First-principles data

We ran HSE06@PBE on the point defect V_Zr⁰ in ZrSeF2 (space group P4/mmm) (32-atom cell) and found that its theoretical widest DOS gap near the Fermi level EF is 2.326 eV and its theoretical E_LUMO − E_HOMO is 2.326 eV.
When Ba2SnTiO6 (space group Fm-3m) is calculated with LAK, the theoretical widest DOS gap near the Fermi level EF is 3.643 eV and the theoretical E_LUMO − E_HOMO is 3.643 eV.
We ran optB88-vdW on Hf3ZrO8 (space group Pmm2) and found that its theoretical widest DOS gap near the Fermi level EF is 4.456 eV and its theoretical E_LUMO − E_HOMO is 4.456 eV.
We ran HSE on FeSi-type RuSi (space group P2_13) and found that its theoretical widest DOS gap near the Fermi level EF is 0.657 eV and its theoretical E_LUMO − E_HOMO is 0.657 eV. Measurements on it find a band gap of 0.26 eV (electrical transport).